DFT results

FeCoPdNi (Pmmm, no. 47), +1.2% shear deformation between [001] and [100] by DFT-PBEsol => mean nearest-neighbor separation 2.525 Å, shortest Ni–X distance (X in the first shell) 2.525 Å, largest Ni–ligand distance in the first coordination shell 2.580 Å
pyrochlore Cd2Sb2O7, biaxial ε_∥ = -2%, (001) plane by DFT-PBE => mean in-plane normal stress in the tension-positive convention -5.965 GPa
cubic GeTe (Fm-3m) by DFT-PBEsol => ρ_calc 6.467 g/cm³, mean nearest-neighbor separation 2.951 Å, a 5.903 Å, mean bond length between the Te site and its 6 nearest neighbours 2.951 Å; vs measured: density 6.14 g/cm³ (halite), a = 6.01 Å (β, rock-salt, high-temperature phase, stable above 630-700 K)
YSc2In2N5 (Immm, no. 71), +2% biaxial strain in (100), no Poisson relaxation by DFT-PBE => hole effective mass m_h* harmonically averaged over directions 0.449 m0
Sr2ZrSnO6 (I4/m, no. 87), biaxial ε_∥ = -1.6%, (100) plane by rigid-ion Morse (force field) => volume 13.5 Å3/atom
wurtzite BeSe, +3% biaxial strain in (0001), no Poisson relaxation by DFT-r2SCAN => E_strain 17.97 meV atom⁻¹, mean in-plane normal stress in the tension-positive convention 5.431 GPa
Sm3Fe4Si4 (Immm, no. 71) by DFT-PBE => a 4.185 Å, cell parameter along the b axis 6.582 Å, length of lattice vector c 13.64 Å
Sn5Si6 (C2/c, no. 15) by LDA (VWN) => electronic density of states near the Fermi level (within about 0.4 eV) 0.464 states/eV per atom
NaBiZr2O6 (Amm2) by MACE-MPA-0 (machine-learned potential) => enthalpy of formation -2.68 eV per atom
FeCoNi2B4 (Cm) by MACE-MPA-0 (machine-learned potential) => polycrystalline shear wave velocity 4.058 km/s, Debye temperature from elastic constants 677.0 K
orthorhombic LaInO3 by PET-OMat-S (machine-learned potential) => volume 14.5 Å3/atom; vs measured: volume 13.97 Å³/atom (295 K, diffraction)
FeHg3OF6 (P63mc) by PBE+U => volume 15.2 Å3/atom